DFT results

Calculations on the Sb_As defect (site 6 of 6) in InAl3PAs3 [Cm] (1 in 18) with PBE+D3(BJ) yield a computed maximum bandgap in the neighbourhood of the Fermi energy of 0.889 eV and a computed electronic gap between occupied and empty levels of 0.889 eV. With PBE+U+D3(BJ), we obtain for the (100) surface of CuInF4 [C2/m] (6.9 Å film) a workfunction of 5.80 eV. Calculations on the (010) Fe4Ni surface [Fmmm] (4.0 Å film) with PBEsol yield a magnetic moment per atom of 2.34 Bohr magnetons per atom. Calculations on the (11-20) chromium mononitride surface [P-6m2] (9.4 Å film) with SevenNet-0 (machine-learned potential) yield an E_surf of 1.36 J/m². With PET-OMAD-S (machine-learned potential), we obtain for Ta4WC5 [I4/m] a G_H of 148.3 GPa, an aggregate Young's modulus Y (VRH) of 385.1 GPa, an elastic stiffness constant C11 of 603.2 GPa, an elastic stiffness constant C12 of 204.3 GPa, an elastic stiffness constant C13 of 144.5 GPa and an elastic stiffness constant C33 of 666.4 GPa. Calculations on the Al_C^× defect (6-fold site) in rhombohedral aluminium carbide (under -1.5% of biaxial strain in the (0001) plane, 28-atom cell, C-rich) with vdW-DF-cx (remark: doubtful: it includes the strain energy of another functional's geometry) yield a defect formation enthalpy ΔH_f of 5.96 eV. Calculations on a (100) slab of titanium monosilicide (about 10 Å thick, with C for the outermost Si) with LDA yield a mean density of states in a window of roughly ±0.2 eV centred on E_F of 0.525 states/eV per atom. With revPBE, we obtain for the (11-20) MgHgZnS3 surface [P3m1] (6.0 Å film) (remark: doubtful: it includes the strain energy of another functional's geometry) an E_surf of 0.34 J/m². Calculations on the (11-20) Al2NP surface [R3m] (8.6 Å film) with PBEsol yield an E_surf of 0.53 J/m². With revPBE, we obtain for the (100) BiCuSeO surface [P4/nmm] (7.9 Å film) (remark: doubtful: it includes the strain energy of another functional's geometry) an E_surf of 0.22 J/m². With RPBE, we obtain for a neutral Ge vacancy (next to 4 Ge) in Ge3C [P-4m2] (32-atom cell, Ge-rich) (remark: doubtful: it includes the strain energy of another functional's geometry) a defect formation enthalpy ΔH_f of -1.20 eV. With PBEsol, we obtain for the (11-20) Li3AgPCl surface [R3m] (14.2 Å film) an ionization potential (IP) of 4.36 eV. With r2SCAN+rVV10, we obtain for InB2N3 [P63/mcm] (remark: doubtful: it includes the strain energy of another functional's geometry) an E_f of -0.66 eV per atom. With PET-OMat-S (machine-learned potential), we obtain for the (110) YScN2 surface [P4/mmm] (11.8 Å film) an E_surf of 0.94 J/m². With PET-OMat-S (machine-learned potential), we obtain for PtCu2Al2 [C2/m] a compression modulus of 147 GPa. Calculations on the (100) Cs2PdI6 surface [I4/mmm] (4.6 Å film) with HSE06@PBE yield an E_vac − E_CBM of 4.60 eV. Calculations on the V_Cu^× defect in IrCu [P-6m2] (36-atom cell) with PBEsol yield an average outward displacement of the defect's nearest neighbors of -0.026 angstrom and a maximum displacement of a host atom from its unrelaxed position of 0.036 angstrom. With PBE, we obtain for the (110) aluminium antimonide surface [F-43m] (8.7 Å film) a computed direct band gap of 1.381 eV. Experimentally, bulk AlSb (F-43m) has a smallest direct gap of 2.2 eV (Gamma-point gap). Calculations on ordered Sc0.5Al0.5N [P-4m2] with PBE yield an atomic volume of 12.6 Å³ per atom. With PBEsol, we obtain for the V_Ti^× defect in TiWN [P3m1] (27-atom cell) an average outward displacement of the defect's nearest neighbors of 0.015 angstrom and a maximum displacement of a host atom from its unrelaxed position of 0.049 angstrom. With PBEsol, we obtain for the (001) cubic scandium mononitride surface (9.0 Å film) (remark: doubtful: the gap is so narrow that the bands may be crossed or inverted) a computed direct band gap of 0.040 eV. When bulk ScN (rock-salt, Fm-3m) is measured, the smallest direct gap is 2.1 eV. Calculations on tetragonal diplatinum silicide with PBE yield a compression modulus of 205 GPa. With r2SCAN, we obtain for the (100) RhCo surface [Pmmn] (9.1 Å film) (remark: doubtful: it includes the strain energy of another functional's geometry) an E_surf of 2.30 J/m². With PBE+D3(BJ), we obtain for a two-dimensional (2D) nanosheet of Mn2VSbTe5 [P3m1] (2 layers) a magnetic moment per atom of 1.27 Bohr magnetons per atom. Calculations on In substituting for Hf in WHfSTe3 [P3m1] (1 in 4) with rev-vdW-DF2 yield a mean density of states in a window of roughly ±0.4 eV centred on E_F of 0.347 states/eV per atom. With r2SCAN, we obtain for V2NbBC2 [P3m1] an E_f of -0.54 eV per atom. Calculations on orthorhombic CsPbBr3 [Pnma] with PET-MAD-S 1.6 (machine-learned potential) yield an atomic volume of 38.5 Å³ per atom. In the lab, CsPbBr3 (Pnma) shows a volume of 39.66 Å³/atom (293 K, diffraction). Calculations on the Se_Te^× defect in Cd4S2SeTe [Pm] (32-atom cell, from the pure elements) with LDA (remark: doubtful: it includes the strain energy of another functional's geometry) yield a defect formation enthalpy ΔH_f of -0.32 eV. Calculations on YSc3In2P3N3 [C2/m] with MACE-MPA-0 (machine-learned potential) (remark: doubtful: the cell and its end members may not have kept one structure) yield an excess enthalpy over a mechanical mixture of C2/m YSc3In2N6 and C2/m YSc3In2P6 of 196.2 meV/atom. Calculations on WTiNb2O8 [Pm] with PET-OMat-S (machine-learned potential) yield an atomic volume of 11.9 Å³ per atom. Calculations on Bi3SbPO4Cl [Cm] with PBE yield a mass density of 7.615 g/cm3, a ⟨d_NN⟩ of 2.345 angstrom, a unit-cell parameter a of 12.69 angstrom, a lattice constant b of 3.853 angstrom, a c-axis lattice parameter of 8.028 angstrom and an angle β between the conventional lattice vectors a and c of 102.3 degrees. Calculations on copper monoselenide [F-43m] with PBEsol yield a unit-cell parameter a of 5.400 angstrom, a mass density of 6.010 g/cm3, a ⟨d_NN⟩ of 2.338 angstrom and a shortest nearest-neighbor distance of 2.338 angstrom. In experiments on CuSe (klockmannite (α), P63/mmc), the density is 5.99 g/cm³.